Computed values

PBE run on trigonal TiSiC2 (space group P3m1), (0001) in-plane biaxial strain of +1% (remark: doubtful) finished: orientationally averaged electronic relative permittivity ε_r,∞ = 13.62
PBEsol run on orthorhombic NbPtNi (space group Imm2), keeping the VPtNi lattice finished: mean nearest-neighbour (NN) spacing = 2.571 Å, average distance from the Nb site to its 12 nearest neighbors = 2.619 Å
r2SCAN run on Ruddlesden-Popper Ba3Zr2S7 (space group I4/mmm) finished: lattice parameter along the a axis = 5.013 Å, lattice parameter c = 25.73 Å, density = 4.205 g/cm3, mean nearest-neighbour (NN) spacing = 2.701 Å; vs lab value: a = 4.998, c = 25.502 Å (295 K)
PBEsol run on C15 ZrFe2 (space group Fd-3m) finished: spin polarization ratio near the Fermi energy = -15.31 %, maximum site-projected spin moment = 1.816 μ_B; vs lab value: ordered moment 2.11 μB (for Fe, leaving out a diffuse negative magnetisation, at 4.2 K, by polarised neutron diffraction, on a single crystal)
WC run on monoclinic CoNi3SiGe3 (space group Pm), +6.75% [100]/[010] shear strain finished: electronic density of states near the Fermi level (within about 0.2 eV) = 0.301 states/eV per atom
PET-OMat-S (machine-learned potential) run on orthorhombic PtCuAl (space group Imm2) finished: enthalpy of formation = -0.60 eV per atom
HSE06@PBE run on h-boron nitride (space group P6_3/mmc), (0001) in-plane biaxial strain of +1% finished: calculated energy band gap = 4.69 eV; vs lab value: unstrained BN (hexagonal, P63/mmc): band gap 5.96 eV (indirect)
r2SCAN run on monoclinic ordered Sn0.2Si0.8C (space group Cm) finished: calculated energy band gap = 1.35 eV